First-principles data

Formula	Symmetry	Case	observed	Theory	Remark	Result
W2Nb	P-3m1	-	-	MACE-MPA-0 (machine-learned potential)	without LO-TO splitting	highest Γ-point phonon frequency 237 cm-1
TaMo	#129	-	-	PBEsol	-	electron-phonon resistivity at 300 K 5.2 μΩ cm
cubic boron nitride	-	-	band gap = 6.17 eV (zincblende)	HSE06	-	calculated band-gap energy 5.82 eV
Ba2NBr	#12	-	-	HSE06@PBE	-	calculated band-gap energy 1.98 eV
epsilon-ZrH2	I4/mmm	at 5 GPa	ZrH2 (I4/mmm) at ambient pressure: volume = 9.13 Å³/atom (diffraction)	r2SCAN	-	average volume per atom 8.8 Å^3/atom
wurtzite zinc monosulfide	#186	+2.4% strain applied along the [0001] axis	unstrained ZnS (cubic, F-43m): electron mobility = 165 cm²/(V s) (300 K); unstrained ZnS (β, zincblende, F-43m): hole mobility = 10 cm²/(V s)	PBEsol on HSE06 bands+SOC	-	directionally averaged electron mobility at 300 K 442.5 cm2/V·s; longitudinal electron mobility (parallel to stress, 300 K) 485.0 cm2/V·s; mean electron mobility transverse to the applied stress at 300 K 421.3 cm2/V·s; hole mobility μh at 300 K (averaged over directions) 40.72 cm2/V·s; longitudinal hole mobility μh (along the stress, T = 300 K) 28.22 cm2/V·s; average hole mobility perpendicular to the stress at 300 K 46.97 cm2/V·s
disilver sulfide (Ag2S)	#224	-	-	PBEsol	-	C11 54.59 GPa; C12 54.67 GPa; C44 -1.63 GPa
Mo2ZrCN2	P3m1	-	-	r²SCAN+SOC	-	average volume per atom 10.9 Å^3/atom